* TaMo₂C, (11-20) film, slab thickness of about 8 Å, surface indexed in the ordered cell: PBEsol lattice parameter a 5.190 Å, b lattice parameter 14.20 Å, average nearest-neighbor distance ⟨d_NN⟩ 2.216 Å, thickness t measured between outermost atomic centres 6.264 Å
* Mo₃Ni [Pm-3n], tantalum-for-molybdenum substitution, 1 in every 24 substituted: r2SCAN lattice parameter a 4.866 Å, mean dopant–neighbour distance over the 14 closest atoms 2.840 Å, change in average atomic volume 0.562 %
* Sr₂Au₄Ga₃Al [P-4m2]: r2SCAN lattice parameter a 4.487 Å, length of lattice vector c 10.58 Å
* t-HfO₂, tungsten-for-hafnium substitution, with 12.5% tungsten: HSE06 lattice parameter a 3.570 Å, length of lattice vector c 5.114 Å, mean dopant–neighbour distance over the 4 closest atoms 2.006 Å, change in average atomic volume -1.727 %
* Na₂TaBiO₆ [R3], cadmium-for-sodium substitution (site 2 of 2), 1 in every 8 substituted: r2SCAN lattice parameter a 5.582 Å, change in average atomic volume 1.599 %
* IrB₃ [P6₃/mmc], carbon-for-boron substitution (6-fold site), 1 in every 54 substituted: r2SCAN lattice parameter a 2.916 Å, length of lattice vector c 9.239 Å, mean dopant–neighbour distance over the 6 closest atoms 1.834 Å, change in average atomic volume -0.267 %
* Hg₂SeTe [I-42d], antimony-for-tellurium substitution, 1 in every 8 substituted: r2SCAN lattice parameter a 6.345 Å, length of lattice vector c 12.88 Å, mean dopant–neighbour distance over the 4 closest atoms 2.727 Å, change in average atomic volume -0.358 %
* AgCuZnSnTe₄ [I-4], indium-for-tin substitution, 1 in every 4 substituted: r2SCAN lattice parameter a 6.260 Å, length of lattice vector c 12.37 Å, mean dopant–neighbour distance over the 4 closest atoms 2.810 Å, change in average atomic volume -0.637 %
* TiNbMo2Al12 [I4/mmm]: r2SCAN lattice parameter a 5.378 Å, length of lattice vector c 16.84 Å
* CuGe2As3 [Cc], Si substituting for Ge (site 1 of 2), 1 in 12: r2SCAN lattice parameter a 6.832 Å, b lattice parameter 11.88 Å, length of lattice vector c 6.846 Å, mean dopant–neighbour distance over the 4 closest atoms 2.397 Å, change in average atomic volume -0.518 %
* PdNi₂Se₂ [C2/m], magnesium-for-nickel substitution, 1 in every 16 substituted: r2SCAN lattice parameter a 12.00 Å, b lattice parameter 10.51 Å, length of lattice vector c 5.725 Å, mean dopant–neighbour distance over the 9 closest atoms 2.707 Å, change in average atomic volume 1.528 %
* Rh, magnesium on a lattice site, 1 in every 27 substituted: r2SCAN lattice parameter a 3.809 Å, mean dopant–neighbour distance over the 12 closest atoms 2.694 Å, change in average atomic volume 0.398 %
* BaHgSe₂ [Pmc2₁]: r2SCAN lattice parameter a 4.408 Å, b lattice parameter 15.04 Å, length of lattice vector c 7.677 Å [observed: a = 4.358, b = 14.881, c = 7.59 Å (153 K, diffraction, on the paper's own axes)]
* Cd₄HgZnTe₆ [Cm]: r2SCAN lattice parameter a 17.02 Å, b lattice parameter 4.576 Å, length of lattice vector c 10.93 Å
* AgGa₂S₃I [P1]: PBEsol lattice parameter a 3.730 Å, b lattice parameter 6.645 Å, length of lattice vector c 7.108 Å
* La₂Cu₂Ga [P4/mbm]: r2SCAN lattice parameter a 7.605 Å, length of lattice vector c 3.964 Å
* Sn₂Mo₂S₇Te [Cm], nitrogen-for-sulfur substitution (site 4 of 5), 1 in every 28 substituted: r2SCAN lattice parameter a 12.92 Å, b lattice parameter 6.971 Å, length of lattice vector c 7.515 Å, mean dopant–neighbour distance over the 2 closest atoms 1.919 Å, change in average atomic volume -0.852 %
* ScIn₂CrO₆ [R3], tin-for-indium substitution (site 2 of 2), 1 in every 8 substituted: r2SCAN lattice parameter a 5.348 Å, length of lattice vector c 14.13 Å, mean dopant–neighbour distance over the 6 closest atoms 2.243 Å, change in average atomic volume 0.386 %
* In₄Ga₃As₃Sb₄ [P1], selenium-for-arsenic substitution (next to 4 In), 1 in every 6 substituted: r2SCAN lattice parameter a 4.401 Å, b lattice parameter 9.833 Å, length of lattice vector c 10.74 Å, mean dopant–neighbour distance over the 4 closest atoms 2.761 Å, change in average atomic volume 1.438 %
* tialite (Al₂TiO₅), zinc-for-titanium substitution, 1 in every 6 substituted: r2SCAN lattice parameter a 3.625 Å, b lattice parameter 9.375 Å, length of lattice vector c 9.564 Å, mean dopant–neighbour distance over the 6 closest atoms 2.032 Å, change in average atomic volume 0.051 %
* Cs2TaClBr5 [I4mm]: r2SCAN lattice parameter a 7.649 Å, length of lattice vector c 10.74 Å
* ScFe₂SnO₆ [R3]: r2SCAN lattice parameter a 5.244 Å, length of lattice vector c 14.04 Å
* Ti4SiC2S [Amm2]: r2SCAN lattice parameter a 12.01 Å, b lattice parameter 3.126 Å, length of lattice vector c 5.423 Å, mass density 4.497 g/cm3, average nearest-neighbor distance ⟨d_NN⟩ 2.251 Å, average nearest-neighbor distance around Si (CN = 6) 2.697 Å
* In₅Al₃Sb₈ [Amm2], arsenic-for-antimony substitution (site 4 of 6), 1 in every 16 substituted: r2SCAN lattice parameter a 4.515 Å, b lattice parameter 9.020 Å, length of lattice vector c 25.51 Å, mean dopant–neighbour distance over the 4 closest atoms 2.606 Å, change in average atomic volume -1.355 %
* HfSnSe₂Te₂ [P-3m1], bismuth-for-hafnium substitution, 1 in every 4 substituted: r2SCAN+D3(BJ) lattice parameter a 3.938 Å, length of lattice vector c 12.97 Å, mean dopant–neighbour distance over the 6 closest atoms 3.031 Å, change in average atomic volume 2.273 %
* Cu₂Ga₂S₃Te [C2], arsenic-for-sulfur substitution (site 1 of 2), 1 in every 12 substituted: r2SCAN lattice parameter a 12.27 Å, b lattice parameter 5.465 Å, length of lattice vector c 5.512 Å, mean dopant–neighbour distance over the 4 closest atoms 2.369 Å, change in average atomic volume 0.816 %
* Cs₂MgPb [Cmcm]: r2SCAN lattice parameter a 12.27 Å, b lattice parameter 9.163 Å, length of lattice vector c 6.984 Å
* Sc₅TeSe₅ [P-1]: r2SCAN lattice parameter a 5.549 Å, b lattice parameter 6.730 Å, length of lattice vector c 7.804 Å
* α-quartz GeO₂, iron-for-germanium substitution, 1 in every 9 substituted: HSE06 lattice parameter a 5.079 Å, length of lattice vector c 5.742 Å, mean dopant–neighbour distance over the 4 closest atoms 1.762 Å, change in average atomic volume 1.601 %
* gamma-TeO₂, vanadium-for-tellurium substitution, 1 in every 8 substituted: r2SCAN lattice parameter a 4.287 Å, b lattice parameter 5.084 Å, length of lattice vector c 8.643 Å, mean dopant–neighbour distance over the 4 closest atoms 1.831 Å, change in average atomic volume -1.093 %
* BeCu2SiS4 [I-42m], Co substituting for Cu, 1 in 10: r2SCAN lattice parameter a 5.002 Å, length of lattice vector c 10.60 Å, mean dopant–neighbour distance over the 4 closest atoms 2.250 Å, change in average atomic volume -0.113 %
* Sc₃Pd₂AlGa₃ [P-6]: r2SCAN (remark: doubtful) lattice parameter a 7.268 Å, length of lattice vector c 3.434 Å